ZrSSe (P3m1), As replacing Se (site 4 of 4), with 25% arsenic
functional: r²SCAN+D3(BJ)
a-axis length: 3.692 Å
lattice constant c: 24.14 Å
mean dopant–neighbour distance over the 3 closest atoms: 2.747 Å
atomic volume change ΔΩ/Ω$_{0}$: -1.541 %

InSnI3 (C2/m)
functional: HSE06
a-axis length: 15.53 Å
length of lattice vector b: 4.618 Å
lattice constant c: 12.75 Å
theoretical density: 4.657 g/cm³
mean nearest-neighbor separation: 3.158 Å
angle between the a and c axes of the conventional cell: 106.6 degrees

Bi$_{3}$InSb$_{2}$Te$_{9}$, Hf replacing Sb (site 2 of 2) in a sheet, substitution level 1/4
functional: PBEsol
a-axis length: 4.283 Å
length of lattice vector b: 11.33 Å
geometric thickness (center to center of the outermost atoms): 7.486 Å
mean dopant–neighbour distance over the 6 closest atoms: 2.896 Å
change in the in-plane area per atom: -0.213 %

IrCo$_{3}$Ag$_{3}$Cu (P$\bar{4}$m2), Zn replacing Ir, substitution level 1/4
functional: PBEsol
a-axis length: 3.830 Å
lattice constant c: 7.289 Å
mean dopant–neighbour distance over the 12 closest atoms: 2.729 Å
atomic volume change ΔΩ/Ω$_{0}$: -0.226 %

MnCo2Ge (Fm-3m), Cu substituting for Mn, 1 in 8
functional: r2SCAN
a-axis length: 5.696 Å
mean dopant–neighbour distance over the 8 closest atoms: 2.424 Å
atomic volume change ΔΩ/Ω$_{0}$: 0.552 %

HfZr$_{2}$ (P$\bar{6}$2m), Ta replacing Zr (next to 6 Hf and 6 Zr), substitution level 1/24
functional: r2SCAN
a-axis length: 5.575 Å
lattice constant c: 5.116 Å
mean dopant–neighbour distance over the 12 closest atoms: 3.154 Å
atomic volume change ΔΩ/Ω$_{0}$: -0.754 %

ordered Mg$_{0.5}$Cd$_{0.5}$S$_{0.75}$Se$_{0.25}$ (R3m)
functional: r2SCAN
a-axis length: 4.124 Å
lattice constant c: 40.50 Å

NiO (R-3m), Mn substituting for Ni, 1 in 14
functional: PBEsol
a-axis length: 2.928 Å
lattice constant c: 7.134 Å
mean dopant–neighbour distance over the 6 closest atoms: 2.093 Å
atomic volume change ΔΩ/Ω$_{0}$: 1.030 %

yttrium hexaboride (Pm$\bar{3}$m), Br replacing B, substitution level 1/24
functional: PBEsol
a-axis length: 4.200 Å
mean dopant–neighbour distance over the 5 closest atoms: 2.424 Å
atomic volume change ΔΩ/Ω$_{0}$: 9.352 %

ScRhAu2 (I-4m2)
functional: r2SCAN
a-axis length: 4.080 Å
lattice constant c: 8.043 Å

NbRh$_{2}$Cu (P4/mmm), Pd replacing Cu, substitution level 1/8
functional: r2SCAN
a-axis length: 3.970 Å
lattice constant c: 3.585 Å
mean dopant–neighbour distance over the 12 closest atoms: 2.742 Å
atomic volume change ΔΩ/Ω$_{0}$: 0.639 %

Ba$_{3}$GeO (Pm$\bar{3}$m)
functional: PBEsol
a-axis length: 5.336 Å
theoretical density: 5.470 g/cm³
mean nearest-neighbor separation: 2.889 Å
mean separation ⟨d⟩ between germanium and its 12 closest neighbors: 3.773 Å

Ga$_{3}$NP$_{2}$ (Imm2), Se replacing P, substitution level 1/10
functional: r2SCAN
a-axis length: 3.673 Å
length of lattice vector b: 10.97 Å
lattice constant c: 5.101 Å
mean dopant–neighbour distance over the 4 closest atoms: 2.499 Å
atomic volume change ΔΩ/Ω$_{0}$: 1.442 %

tetragonal silicon disulfide
functional: r2SCAN
a-axis length: 5.545 Å
lattice constant c: 8.694 Å
measured: a = 5.42, c = 8.718 Å (diffraction)

CsFe$_{2}$Se$_{3}$ (Cmcm)
functional: PBEsol
a-axis length: 9.637 Å
length of lattice vector b: 11.49 Å
lattice constant c: 5.289 Å
theoretical density: 5.459 g/cm³
mean nearest-neighbor separation: 2.453 Å
minimum nearest-neighbour distance: 2.227 Å
measured: a = 9.71 Å (single crystal, 4 K, single-crystal neutron diffraction, on the paper's own axes)

ordered Sn$_{0.5}$Ge$_{0.5}$Te (Pm)
functional: PBEsol
a-axis length: 4.404 Å
length of lattice vector b: 4.290 Å
lattice constant c: 12.22 Å